DFT results

crystal	space group	case	functional	remark	result	experimental value
Ba3Fe2PbO9	P-3m1	-	DFT-HSE06	not the ground state	mean atomic volume 13.3 Å3/atom	-
InTl7S4	P3m1	-	DFT-HSE06	-	electron band mass 0.25 m₀	-
GaInHf2	P4/mmm	-	MS2	-	mean atomic volume 19.2 Å3/atom	-
SrMgZn2	Amm2	-	r2SCAN+SOC	-	heat of formation -0.13 eV atom⁻¹	-
GaTi2B6	R-3m	-	PBEsol+DMFT	-	maximum dynamically screened moment of a d shell in the paramagnetic state 0.073 μB; largest instantaneous d-shell magnetic moment 1.565 μB; ratio of the quasiparticle effective mass to the band mass 1.093	-
Mg2Si	Fm-3m	-1% (111) biaxial strain	AM05	-	total energy per atom referenced to zero strain 1.907 meV/atom; mean biaxial stress (tension positive) -1.376 GPa	-
AuRb2Br	R3m	-	DFT-PBEsol	-	computed band gap 2.66 eV	-
ScGe2TaO8	I-4m2	-	DFT-PBEsol	-	direction-averaged hole mass mh (harmonic mean) 2.620 m₀; arithmetic mean of the Voigt and Reuss shear moduli 88.52 GPa; Young's modulus E in the Hill approximation 233.2 GPa; C11 362.2 GPa; C12 90.17 GPa	-
PbSnSeTe	P6_3mc	-	rVV10	-	mean atomic volume 38.8 Å3/atom	-
Rb2ZrCl4Br2	I4/m	-	DD-RSH-CAM	-	computed band gap 6.62 eV	Rb2ZrCl4Br2 (alloy, Fm-3m): optical gap 3.78 eV (optical band gap)
Ca2AuSb	Fm-3m	-	DFT-r2SCAN	-	heat of formation -1.02 eV atom⁻¹	-
AlRu2Sc2	Immm	-	DFT-HSE06	-	heat of formation -0.64 eV atom⁻¹	-